Simulation summary

Compound, Space group, System, Theory, Intraband plasma frequency [eV], measured
ZrIrGe, Pnma, "wavelength: 633, thickness: 10", "r²SCAN, from the optical spectrum", 2.97, -
BaIn2Al2, I4/mmm, -, "r²SCAN, from the optical spectrum", 4.07, -
Y2AsO, Pmmn, -, "r²SCAN, from the optical spectrum", 2.23, -
4H-NbSe2, -, -, "r²SCAN+rVV10, from the optical spectrum", 1.41, "NbSe2 (P63/mmc): plasma energy = 2.71 eV (in the basal plane, conductivity sum rule to 8)"
Sc4GeTe3, Cmmm, -, "r²SCAN, from the optical spectrum", 3.22, -
ZrRhCu, P4/nmm, -, "r²SCAN, from the optical spectrum", 4.87, -
Cu4Zn3Ga, P4/mmm, -, "r²SCAN, from the optical spectrum", 9.03, -
Y4Pd3Al16, P4/mmm, "wavelength: 633, thickness: 10", "PBEsol, from the optical spectrum", 3.07, -
La6FeSn2, Fm-3m, -, "r²SCAN, from the optical spectrum", 2.95, -
InSnSb, Pnma, -, "r²SCAN+rVV10, from the optical spectrum", 6.35, -
Sc3P2Te, Immm, -, "r²SCAN, from the optical spectrum", 3.79, -
V5Ge2B, I4/mcm, -, "r²SCAN, from the optical spectrum", 2.65, -